According to DFT (r2SCAN), TiNi6Ga (P4/mmm, tetragonal) has a unit-cell edge length a of 3.568 Å, a lattice parameter c of 7.035 Å, a theoretical density of 8.707 g/cc, an average nearest-neighbor distance of 2.500 Å, a d_min(Ti–first shell) of 2.516 Å and a longest Ti–neighbour distance in the first coordination sphere of 2.523 Å. According to DFT (r2SCAN), Fe6AlSi (P4/mmm, tetragonal) has a unit-cell edge length a of 3.613 Å, a lattice parameter c of 7.232 Å, a theoretical density of 6.864 g/cc and an average nearest-neighbor distance of 2.535 Å. According to hybrid DFT (HSE06), Li2SnGeS4 (Cm) (-1.5% biaxial strain in the (100) plane) has a unit-cell edge length a of 8.343 Å, a unit-cell parameter b of 9.033 Å, a lattice parameter c of 5.854 Å, a theoretical density of 3.266 g/cc, an average nearest-neighbor distance of 2.321 Å and a d_min(Li–first shell) of 2.441 Å. According to DFT (r2SCAN), Mo2S3 (P21/m, monoclinic) (+0.75% biaxial strain in the (001) plane) has a unit-cell edge length a of 6.187 Å, a unit-cell parameter b of 3.229 Å, a lattice parameter c of 8.654 Å, a theoretical density of 5.678 g/cc, an average nearest-neighbor distance of 2.384 Å and a d_min(Mo–first shell) of 2.323 Å. When unstrained Mo2S3 (monoclinic, P21/m) is measured, the density is 5.91 g/cm³. According to DFT (r2SCAN), C40 TaSi2 (P6422) (-0.75% biaxial strain in the (0001) plane) has a unit-cell edge length a of 4.747 Å, a lattice parameter c of 6.573 Å, a theoretical density of 9.209 g/cc, an average nearest-neighbor distance of 2.567 Å, a d_min(Ta–first shell) of 2.603 Å and a longest Ta–neighbour distance in the first coordination sphere of 2.808 Å. In the lab, unstrained TaSi2 (hexagonal, P6222) shows a = 4.78, c = 6.564 Å and a density of 9.14 g/cm³ (theoretical density). At the DFT (r2SCAN) level, Sc4CoZnAlGa (R3m) shows a unit-cell edge length a of 4.690 Å, a lattice parameter c of 22.94 Å, a theoretical density of 4.568 g/cc and an average nearest-neighbor distance of 2.815 Å. According to DFT (r2SCAN), Ti4C2AsSe (P-6m2) has a unit-cell edge length a of 3.238 Å, a lattice parameter c of 11.76 Å, a theoretical density of 5.748 g/cc and an average nearest-neighbor distance of 2.284 Å. At the DFT (r2SCAN) level, Ca5Au4Mg (P4/mmm, tetragonal) (+2.4% uniaxial strain along [001]) shows a unit-cell edge length a of 3.621 Å, a lattice parameter c of 19.24 Å, a theoretical density of 6.665 g/cc, an average nearest-neighbor distance of 3.154 Å, a d_min(Au–first shell) of 3.087 Å and a longest Au–neighbour distance in the first coordination sphere of 3.163 Å. At the DFT (r2SCAN) level, Sc4InAl2N7 (R-3m, rhombohedral) (at 4.5 GPa) shows a unit-cell edge length a of 3.103 Å, a lattice parameter c of 53.00 Å, a theoretical density of 5.033 g/cc, an average nearest-neighbor distance of 2.177 Å, a d_min(Al–first shell) of 2.106 Å and a longest Al–neighbour distance in the first coordination sphere of 2.126 Å. At the rVV10 level, MoPt3S8 (C2/m, monoclinic) (remark: not the ground state) shows a unit-cell edge length a of 12.20 Å, a unit-cell parameter b of 3.553 Å, a lattice parameter c of 12.22 Å, a theoretical density of 6.666 g/cc, an average nearest-neighbor distance of 2.436 Å and a conventional unit-cell parameter β of 118.1 degrees. At the DFT (r2SCAN) level, CaHgGe (P63/mmc) shows a unit-cell edge length a of 4.530 Å, a lattice parameter c of 8.239 Å, a theoretical density of 7.105 g/cc, an average nearest-neighbor distance of 2.854 Å and a minimum pair distance r_min around Hg sites of 2.616 Å. At the r2SCAN+D3(BJ) level, ZnSiN2 (P-6m2, hexagonal) shows a unit-cell edge length a of 3.121 Å, a lattice parameter c of 5.402 Å, a theoretical density of 4.426 g/cc and an average nearest-neighbor distance of 1.802 Å. According to DFT (r2SCAN), TiNbCu4Al2 (P4/mmm, tetragonal) (+2% biaxial strain in the (001) plane) has a unit-cell edge length a of 2.899 Å, a lattice parameter c of 26.36 Å, a theoretical density of 6.726 g/cc, an average nearest-neighbor distance of 2.581 Å, a d_min(Ti–first shell) of 2.706 Å and a longest Ti–neighbour distance in the first coordination sphere of 2.899 Å. At the DFT (r2SCAN) level, Mn2FePtPd2 (P4mm, tetragonal) (+1.5% uniaxial strain along [110]) (remark: not the ground state) shows a unit-cell edge length a of 2.885 Å, a lattice parameter c of 10.59 Å, a theoretical density of 10.81 g/cc, an average nearest-neighbor distance of 2.668 Å, a d_min(Fe–first shell) of 2.639 Å and a longest Fe–neighbour distance in the first coordination sphere of 2.885 Å. At the hybrid DFT (HSE06) level, tetragonal YNbO4 shows a unit-cell edge length a of 5.185 Å, a lattice parameter c of 10.97 Å, a theoretical density of 5.535 g/cc and an average nearest-neighbor distance of 1.940 Å. When YNbO4 (I41/a) is measured, a = 5.16, c = 10.89 Å (fergusonite-(Y), scheelite type) and the density is 5.7 g/cm³ (fergusonite, tetragonal, natural mineral). According to DFT (r2SCAN), Ti3CoPt2Si3 (P3m1) has a unit-cell edge length a of 3.997 Å, a lattice parameter c of 10.60 Å, a theoretical density of 7.667 g/cc, an average nearest-neighbor distance of 2.463 Å, a d_min(Co–first shell) of 2.419 Å and a longest Co–neighbour distance in the first coordination sphere of 2.726 Å. According to DFT (r2SCAN), Ti3Co2Au3 (P-62m, hexagonal) has a unit-cell edge length a of 6.835 Å, a lattice parameter c of 2.952 Å, a theoretical density of 11.85 g/cc, an average nearest-neighbor distance of 2.578 Å, a d_min(Co–first shell) of 2.523 Å and a longest Co–neighbour distance in the first coordination sphere of 2.952 Å. According to hybrid DFT (HSE06), a sheet of NbSe2Cl2 (-2% uniaxial strain in its plane, at right angles to a shortest lattice vector) has a unit-cell edge length a of 6.437 Å, a unit-cell parameter b of 11.16 Å, an average nearest-neighbor distance of 2.463 Å, a thickness excluding van der Waals radii of 4.349 Å, a d_min(Nb–first shell) of 2.593 Å and a longest Nb–neighbour distance in the first coordination sphere of 2.896 Å. According to DFT (PBEsol), Co2PtTiGe (Amm2, orthorhombic) (at 6 GPa) has a unit-cell edge length a of 4.613 Å, a unit-cell parameter b of 4.109 Å, a lattice parameter c of 7.611 Å, a theoretical density of 9.979 g/cc, an average nearest-neighbor distance of 2.331 Å and a Ti-site bond length averaged over the 7 nearest neighbours of 2.610 Å. At the DFT (r2SCAN) level, orthorhombic perovskite BiInO3 (Pna21, orthorhombic) (+1.6% uniaxial strain along [010]) shows a unit-cell edge length a of 5.942 Å, a unit-cell parameter b of 5.728 Å, a lattice parameter c of 8.380 Å, a theoretical density of 8.658 g/cc, an average nearest-neighbor distance of 2.165 Å and a d_min(O–first shell) of 2.140 Å. Experiment gives BiInO3 (Pna21) a = 5.955, b = 5.602, c = 8.386 Å (diffraction, on the paper's own axes). At the DFT (r2SCAN) level, Ni3Te4 (R-3m) (at 20 GPa) shows a unit-cell edge length a of 3.600 Å, a lattice parameter c of 32.22 Å, a theoretical density of 9.459 g/cc, an average nearest-neighbor distance of 2.487 Å, a d_min(Te–first shell) of 2.452 Å and a longest Te–neighbour distance in the first coordination sphere of 2.553 Å. At the DFT (PBEsol) level, AgBiS (P1, triclinic) (at 2 GPa) shows a unit-cell edge length a of 4.303 Å, a unit-cell parameter b of 5.615 Å, a lattice parameter c of 6.268 Å, a theoretical density of 8.091 g/cc, an average nearest-neighbor distance of 2.532 Å and a d_min(Ag–first shell) of 2.412 Å. According to DFT (r2SCAN), IrCo2RuSi4 (Pmmm) (at 15 GPa) has a unit-cell edge length a of 3.200 Å, a unit-cell parameter b of 3.733 Å, a lattice parameter c of 7.475 Å, a theoretical density of 9.735 g/cc, an average nearest-neighbor distance of 2.446 Å and a d_min(Si–first shell) of 2.440 Å. At the hybrid DFT (HSE06) level, SiGeS4 (I-4, tetragonal) shows a unit-cell edge length a of 5.645 Å, a lattice parameter c of 8.828 Å, a theoretical density of 2.703 g/cc, an average nearest-neighbor distance of 2.144 Å, a d_min(Si–first shell) of 2.127 Å and a longest Si–neighbour distance in the first coordination sphere of 2.127 Å. At the DFT (r2SCAN) level, Pb2HgS3 (Immm, orthorhombic) shows a unit-cell edge length a of 4.088 Å, a unit-cell parameter b of 5.963 Å, a lattice parameter c of 12.22 Å, a theoretical density of 7.926 g/cc and an average nearest-neighbor distance of 2.817 Å. According to DFT (r2SCAN), Tl2AgSb (Amm2, orthorhombic) (at 2 GPa) has a unit-cell edge length a of 4.720 Å, a unit-cell parameter b of 5.895 Å, a lattice parameter c of 7.925 Å, a theoretical density of 9.614 g/cc, an average nearest-neighbor distance of 2.860 Å and a d_min(Sb–first shell) of 2.746 Å. According to PBE+U, Tl3V2CrO6 (C2/m) has a unit-cell edge length a of 15.78 Å, a unit-cell parameter b of 3.176 Å, a lattice parameter c of 8.481 Å and a conventional unit-cell parameter β of 118.0 degrees. At the hybrid DFT (HSE06) level, Al3N2As (Cmc21, orthorhombic) shows a unit-cell edge length a of 10.28 Å, a unit-cell parameter b of 5.805 Å, a lattice parameter c of 5.373 Å, a theoretical density of 3.808 g/cc, an average nearest-neighbor distance of 1.996 Å and a d_min(N–first shell) of 1.903 Å. At the DFT (PBEsol) level, Np2Te5 (P42/nmc, tetragonal) (+1.5% uniaxial strain along [110]) shows a unit-cell edge length a of 5.951 Å, a lattice parameter c of 10.95 Å, a theoretical density of 9.525 g/cc, an average nearest-neighbor distance of 2.997 Å, a d_min(Te–first shell) of 2.903 Å and a longest Te–neighbour distance in the first coordination sphere of 3.396 Å. According to DFT (r2SCAN), RhNi2Pt2 (C2/m, monoclinic) has a unit-cell edge length a of 8.335 Å, a unit-cell parameter b of 3.783 Å, a lattice parameter c of 5.876 Å, a theoretical density of 15.16 g/cc, an average nearest-neighbor distance of 2.613 Å and a conventional unit-cell parameter β of 133.8 degrees. According to DFT (PBEsol), Pd3Ni13 (P-6m2) (at 10 GPa) has a unit-cell edge length a of 4.966 Å, a lattice parameter c of 8.095 Å, a theoretical density of 10.40 g/cc, an average nearest-neighbor distance of 2.433 Å, a d_min(Pd–first shell) of 2.483 Å and a longest Pd–neighbour distance in the first coordination sphere of 2.529 Å. According to DFT (PBEsol), Nb2MnSe4 (C2/m, monoclinic) (spins ferromagnetic) has a unit-cell edge length a of 13.64 Å, a unit-cell parameter b of 3.481 Å, a lattice parameter c of 6.279 Å, a theoretical density of 6.915 g/cc, an average nearest-neighbor distance of 2.560 Å and a conventional unit-cell parameter β of 116.3 degrees.